First-principles data

At the r2SCAN+rVV10 with the gap of HSE06, with independent particles level, K2Th2S5 [Cmce] shows a film's extinction coefficient k at 193 nm of 1.41 and a film's refractive index n at 193 nm of 2.33.

According to anisotropic Eliashberg theory in r2SCAN, In2Zr5N3 [R-3m] has a superconducting temperature by anisotropic Eliashberg theory in r2SCAN of 1.8 K.

According to Monte Carlo on r2SCAN's valleys, Ca3GaN3 [P6_3/m] (bands: r2scan, direction: fastest, kelvin: 300, field: 300, length: 50) has a maximum drift velocity of electrons of 2.06 10⁷ cm/s, a field at which electrons reach 90% of their maximum velocity of 120 kV/cm, a field at the electrons' peak velocity of 160 kV/cm, a fall of the electrons' velocity between the field of its maximum and twice that field of 43 %, a drift velocity of electrons at 300 kV/cm of 1.31 10⁷ cm/s and a mean energy of electrons at 300 kV/cm of 0.535 eV.

At the r2SCAN level, La4Sn2O(001) surface [I4/mmm] shows a work function of 2.61 eV.

According to r2SCAN, NiAs-type IrSn has a mean ε2 of the transitions between bands from 800 to 2500 nm of 16.6, a mean absorption of a small sphere in water from 700 to 1350 nm of 6.6 μm² per μm³ and a mean absorption of a small sphere in water from 400 to 700 nm of 19.7 μm² per μm³.

At the r2SCAN level, manganotapiolite (MnTa2O6) (remark: without scattering by spins) shows a lattice thermal conductivity along a at 300 K by the Boltzmann equation in r2SCAN of 6.82 W/(m K), a lattice thermal conductivity along b at 300 K by the Boltzmann equation in r2SCAN of 6.82 W/(m K), a lattice thermal conductivity along c at 300 K by the Boltzmann equation in r2SCAN of 5.87 W/(m K), a mean lattice thermal conductivity with one isotope of each element at 300 K by the Boltzmann equation in r2SCAN of 6.51 W/(m K) and a lattice thermal conductivity in its best direction at 300 K by the Boltzmann equation in r2SCAN of 6.82 W/(m K).

At the r2SCAN level, MgAg3Ga [P2_1/c] shows a magnetic moment of 0.00 μB per atom.

At the r2SCAN+rVV10 level, InSiTe3 [R-3] shows a magnetic moment of 0.00 μB per atom.

According to PBEsol, AgZn2InTe4 [I-42m] (temperature: 300) has a lattice thermal conductivity along c at 300 K by the Boltzmann equation in PBEsol of 4.17 W/(m K).

At the r2SCAN level, MnIr2 [Immm] shows a bulk modulus of 257 GPa.

According to r2SCAN, Ti2Cu(001) surface [I4/mmm] has a surface energy of 1.93 J/m².

At the r2SCAN level, CuCd2GaS4 [Cm] shows a lattice thermal conductivity along a at 300 K by the Boltzmann equation in r2SCAN of 2.32 W/(m K), a lattice thermal conductivity along b at 300 K by the Boltzmann equation in r2SCAN of 3.05 W/(m K), a lattice thermal conductivity along c at 300 K by the Boltzmann equation in r2SCAN of 1.89 W/(m K), a free path beyond which half of the heat is carried at 300 K by the Boltzmann equation in r2SCAN of 47.9 nm, a mean lattice thermal conductivity with one isotope of each element at 300 K by the Boltzmann equation in r2SCAN of 2.49 W/(m K) and a share of the heat-carrying phonons' scattering that is by four-phonon collisions at 300 K by the Boltzmann equation in r2SCAN of 22.4 %.

At the revTPSS level, L12 Zr3In shows a magnetic moment of 0.00 μB per atom.

According to PBE0, Ca3Al2O6 [I4/mmm] has an electronic permittivity of 3.23, a lowest optical vibration at Γ of 128 cm⁻¹ and a highest vibration at Γ, with the longitudinal shift of 831 cm⁻¹.

According to a calculation of effective masses (r2SCAN on HSE06's structure, without spin-orbit coupling), α-Sr3(PO4)2 [R-3m] has a holes' distance to the next band at their edge of 0.00 eV.

According to a fit to the RPA's screening (on r2SCAN's bands), orthorhombic LiGaSe2 has an inverse range of the screening of 1.16 Å⁻¹.

According to r2SCAN, fluorcaphite (SrCa4(PO4)3F) has a formation energy of -3.25 eV per atom.

According to HSE06, LaY3Sc4O12 [Pm] has a calculated least direct gap of 6.15 eV and a calculated band gap with spin-orbit coupling of 6.14 eV.

According to r2SCAN, PtSeO4 [P42/m] has a density of 6.30 g/cm³, an energy above competing phases of 209 meV/atom and a cohesive energy of 3.75 eV/atom.

According to Boltzmann equation in r2SCAN+U, SrZnMn(PO4)2 [P-1] (remark: without scattering by spins) has a ratio of the best direction's lattice thermal conductivity to the worst's at 300 K by the Boltzmann equation in r2SCAN+U of 1.24, a lattice thermal conductivity in r2SCAN+U at 300 K in the worst direction of 1.98 W/(m K) and a mean lattice thermal conductivity at 300 K by the Boltzmann equation in r2SCAN+U of 2.21 W/(m K).

Measurements on MgCuAs (P4/nmm) find a volume of 16.31 Å³/atom (diffraction). At the r2SCAN level, MgCuAs [P4/nmm] shows a volume of 16.4 Å³ per atom.

According to r2SCAN, Cd2InMo3Se8 [R-3m] has a bulk modulus of 70 GPa.

According to PBEsol+DMFT at 600 K, paramagnetic, with an assumed rate for phonons, Sr3CaMn2FeO10 [I4mm] has a resistivity at 600 K by DMFT of 705 μΩ cm and a Seebeck coefficient at 600 K by DMFT of -16.9 μV/K.

At the r2SCAN level, Y2Rh3Sn5 [Cmc2_1] shows a magnetic moment of 0.00 μB per atom.

At the HSE06+D3 level, Sb2Te2S [R-3m] (temperature: 300) shows a lattice thermal conductivity in its best direction at 300 K by the Boltzmann equation in HSE06 of 2.53 W/(m K), a mean lattice thermal conductivity with one isotope of each element at 300 K by the Boltzmann equation in HSE06 of 2.07 W/(m K), a share of the heat-carrying phonons' scattering that is by four-phonon collisions at 300 K by the Boltzmann equation in HSE06 of 12.0 %, a free path beyond which half of the heat is carried at 300 K by the Boltzmann equation in HSE06 of 8.3 nm, a lattice thermal conductivity along a at 300 K by the Boltzmann equation in HSE06 of 2.53 W/(m K) and a lattice thermal conductivity along b at 300 K by the Boltzmann equation in HSE06 of 2.53 W/(m K).

As measured, Ru2B3 (P63/mmc) has a density of 8.32 g/cm³ (hexagonal, theoretical density from lattice). According to r2SCAN, Ru2B3 [P6_3/mmc] has a density of 8.32 g/cm³, an energy above competing phases of -28 meV/atom, a cohesive energy of 6.57 eV/atom and a states at Fermi level of 0.19 per eV per atom.

According to r2SCAN+U, Y3AlO [Pm-3m] has a formation energy of -1.51 eV per atom.

When Ru2Ge3 (Pbcn) is measured, the volume is 15.11 Å³/atom (diffraction). According to HSE06, orthorhombic Ru2Ge3 has a volume of 14.9 Å³ per atom.

At the HSE06 level, CeNi(BO3)2 [R-3] shows a free path beyond which half of the heat is carried at 300 K by the Boltzmann equation in HSE06 of 30.3 nm and a share of the heat-carrying phonons' scattering that is by four-phonon collisions at 300 K by the Boltzmann equation in HSE06 of 4.4 %.

At the r2SCAN+rVV10 level, NaInSi2O6(100) surface [C2/c] shows a surface energy of 1.35 J/m².

According to r2SCAN+rVV10, Al2SnCl8 [C2/c] has a shear modulus of 5 GPa and a Young's modulus of 14 GPa.

According to r2SCAN, Ca2Ni2Zn [Immm] has a formation energy of -0.20 eV per atom.